DFT results

r2SCAN predicts that BaTl2S2Se2 in Cccm has a hole mass (harmonic mean over directions) of 0.710 m_e. r2SCAN gives La4YLiS8 in I-4 an electron effective mass of 0.73 m_e. WC gives TiAuAgCs2S4 in No. 21 (1.5 GPa) a volume of 26 Å³/atom. PBEsol gives Tl2Ga3P3S3 in Pm an electron effective mass of 0.10 m_e. LDA gives Ca2AlBiO6 in R3 (remark: doubtful: it includes the strain energy of another functional's geometry) a formation energy of -2.7 eV/atom. evGW@r2SCAN predicts that PbGe2S6 in Fdd2 (remark: doubtful: the result may owe much to the strain of another method's geometry) has a calculated smallest direct gap of 1.508 eV. r2SCAN gives AlGaPAs in No. 160 a calculated smallest direct gap of 1.678 eV. PBEsol predicts that ordered SnS0.4Te0.6 in No. 8 (ε_biax = +2% in the (001) plane) has a lowest optical phonon at the zone centre (negative if imaginary) of 13.65 cm⁻¹. evGW0@r2SCAN gives InAgTe2 in No. 122 (ε_biax = -1.6% in the (100) plane) a calculated smallest direct gap of 0.923 eV. Experiment gives unstrained InAgTe2 (I-42d) a smallest direct gap of 1.12 eV (300 K, absorption). r2SCAN predicts that rock-salt ZrN (-3% uniaxial deformation along [111]) has a resistivity from phonons at 300 K (in the basal plane) of 13.95 μΩ cm, a resistivity from phonons at 300 K (along c) of 13.54 μΩ cm, an electron-phonon coupling constant λ of 0.803 and an electrons' mean free path at 300 K of 5.153 nm. As measured, unstrained ZrN (Fm-3m) has an electron–phonon coupling constant of 0.67. As measured, unstrained ZrN (NaCl type, Fm-3m) has a resistivity of 13.6 μΩ cm (298 K). As measured, unstrained ZrN (fcc, Fm-3m) has a resistivity of 21 μΩ cm. PBEsol gives WCu2 in P6/mmm (remark: without LO-TO splitting) a highest zone-center phonon of 272 cm-1. PET-MAD-S 1.6 (machine-learned potential) predicts that Sn2CdPb2S5 in No. 166 (ε_biax = +1.5% in the (0001) plane) has a volume of 25 Å³/atom. r2SCAN predicts that CdPbTe2 in R-3m (remark: doubtful: the gap is so narrow that the bands may be crossed or inverted) has a calculated smallest direct gap of 1.302 eV. PBEsol predicts that ordered AlP0.75As0.25 in No. 121 (+2.4% uniaxial deformation along [001]) has a lowest optical phonon at the zone centre (negative if imaginary) of 120.7 cm⁻¹, a mean lattice thermal conductivity at 300 K of 39.25 W/(m K), a lattice thermal conductivity across the c axis at 300 K of 39.70 W/(m K), a lattice thermal conductivity along the c axis at 300 K of 38.36 W/(m K) and a mean lattice thermal conductivity at 300 K with a single isotope of each element of 39.25 W/(m K). r2SCAN gives Sn2Ti in No. 70 a density of 7.555 g/cm³, a mean distance to the nearest neighbour of 2.863 Å, a lattice constant a of 5.567 Å, a lattice constant b of 9.379 Å, a lattice constant c of 9.609 Å and a mean distance from the Sn site to its 10 nearest neighbours of 3.062 Å. PBEsol gives WSc5YO12 in No. 1 a volume of 12 Å³/atom. PBEsol predicts that SrSiSO6 in P312 has an electron effective mass of 0.62 m_e. PET-OMAD-S (machine-learned potential) gives BaSb in No. 187 (remark: without LO-TO splitting) a highest zone-center phonon of 117 cm-1. PBEsol gives RuMo2TiN2 in No. 44 a formation energy of -0.6 eV/atom. LDA gives PdZrSi in No. 216 a volume of 18 Å³/atom. HSE06 gives Au3PtCa2 in No. 166 a formation energy of -0.7 eV/atom. SevenNet-0 (machine-learned potential) predicts that Cu2SnGeAs4 in I-4 has a formation energy of 0.0 eV/atom. r2SCAN predicts that Mg2Pd3Sb in P-3m1 has a resistivity from phonons at 300 K (in the basal plane) of 17.79 μΩ cm, a resistivity from phonons at 300 K (along c) of 16.81 μΩ cm, an electron-phonon coupling constant λ of 0.481 and an electrons' mean free path at 300 K of 7.688 nm. HSE06 predicts that AgBa2LiSb2 in No. 187 has a volume of 32 Å³/atom. PBEsol gives ZnCdBe2Te2Se2 in No. 25 a lowest optical phonon at the zone centre (negative if imaginary) of 52.62 cm⁻¹. PBEsol predicts that Mn2SrNAs in No. 63 has a volume of 15 Å³/atom. r2SCAN-L predicts that Al3Pd2RuZr3 in No. 189 has a density of states within about 0.2 eV of the Fermi level of 0.745 states/eV per atom. rVV10 predicts that CoFeTiSi in No. 119 has a magnetic moment of 0.2 μB/atom. As measured, CoFeTiSi (F-43m) has a saturation moment per atom of 0.3108 μB (magnetometry). HISS gives KNaBa2Br6 in R3 (+1.5% biaxial strain in the (0001) plane, other dimensions held) a calculated smallest direct gap of 6.106 eV. r2SCAN+rVV10 gives Ti3W2C5 in No. 187 a formation energy of -0.3 eV/atom. PET-OMAD-S (machine-learned potential) predicts that Hf2Si in I4/mcm (remark: without LO-TO splitting) has a highest zone-center phonon of 330 cm-1. r2SCAN+SOC gives SnAuPd4 in No. 5 a formation energy of -0.3 eV/atom.